Task: estimate the r2SCAN meta-GGA result for apatite-type Pb5(AsO4)3Cl.
Answer: dE_g/dP -22.4 meV/GPa, theoretical volume deformation potential of the band gap a_V 1.19 eV, theoretical direct-gap volume deformation potential a_V 0.99 eV and bulk modulus of elasticity 53.1 GPa

Task: estimate the r2SCAN meta-GGA result for monoclinic K4BaGe3O9 [C2].
Answer: dE_g/dP 71.0 meV/GPa, theoretical volume deformation potential of the band gap a_V -3.55 eV, theoretical direct-gap volume deformation potential a_V -3.97 eV and bulk modulus of elasticity 50.0 GPa

Q: What does r2SCAN meta-GGA give for K2Li2HfSe4 [C2/m]?
A: The dE_g/dP is -45.5 meV/GPa, the theoretical volume deformation potential of the band gap a_V is 1.55 eV, the theoretical direct-gap volume deformation potential a_V is 1.55 eV and the bulk modulus of elasticity is 34.2 GPa.

Q: What does r²SCAN+rVV10 give for triclinic Al2P4S13 [P-1]?
A: The dE_g/dP is -26.4 meV/GPa, the theoretical volume deformation potential of the band gap a_V is 0.41 eV, the theoretical direct-gap volume deformation potential a_V is 0.51 eV and the bulk modulus of elasticity is 15.4 GPa.

Task: estimate the r2SCAN meta-GGA result for orthorhombic CaTiO3 [Imma].
Answer: dE_g/dP 14.3 meV/GPa, theoretical volume deformation potential of the band gap a_V -2.75 eV, theoretical direct-gap volume deformation potential a_V -2.92 eV and bulk modulus of elasticity 192 GPa
When CaTiO3 (Pnma) is measured, the bulk modulus is 171 GPa (high-pressure diffraction).

Q: What does r²SCAN+U give for monoclinic FeInCrF6 [C2]?
A: The dE_g/dP is -5.5 meV/GPa, the theoretical volume deformation potential of the band gap a_V is 0.19 eV, the volume dependence of the magnetic moment, ∂ln m/∂ln V is 0.01 and the bulk modulus of elasticity is 35.3 GPa.

Q: What does r2SCAN meta-GGA give for ScAsO4 [Cmcm]?
A: The dE_g/dP is 7.2 meV/GPa, the theoretical volume deformation potential of the band gap a_V is -0.58 eV, the theoretical direct-gap volume deformation potential a_V is -0.13 eV and the bulk modulus of elasticity is 79.8 GPa.

Q: What does r2SCAN meta-GGA give for Lu2W3O12 [C2/c]?
A: The dE_g/dP is 8.2 meV/GPa, the theoretical volume deformation potential of the band gap a_V is -0.70 eV, the theoretical direct-gap volume deformation potential a_V is -0.54 eV and the bulk modulus of elasticity is 85.9 GPa.

Q: What does r²SCAN+rVV10 give for orthorhombic Ba2InSbTe5 [Pnma]?
A: The dE_g/dP is -5.1 meV/GPa, the theoretical volume deformation potential of the band gap a_V is 0.17 eV, the theoretical direct-gap volume deformation potential a_V is 0.01 eV and the bulk modulus of elasticity is 32.5 GPa.

Q: What does r²SCAN+U+rVV10 give for monoclinic C2H8N2O7V2Zn2 [P21]?
A: The dE_g/dP is -20.7 meV/GPa, the theoretical volume deformation potential of the band gap a_V is 0.94 eV, the theoretical direct-gap volume deformation potential a_V is 1.44 eV and the bulk modulus of elasticity is 45.3 GPa.

Q: What does r2SCAN meta-GGA give for rhombohedral InZr2(PO4)3 [R-3c]?
A: The dE_g/dP is 7.8 meV/GPa, the theoretical volume deformation potential of the band gap a_V is -0.97 eV, the theoretical direct-gap volume deformation potential a_V is -1.13 eV and the bulk modulus of elasticity is 126 GPa.

Q: What does r2SCAN meta-GGA give for monoclinic Sr2PtIrO6 [C2/m]?
A: The dE_g/dP is -6.4 meV/GPa, the theoretical volume deformation potential of the band gap a_V is 0.80 eV, the theoretical direct-gap volume deformation potential a_V is 0.98 eV, the volume dependence of the magnetic moment, ∂ln m/∂ln V is 0.31 and the bulk modulus of elasticity is 126 GPa.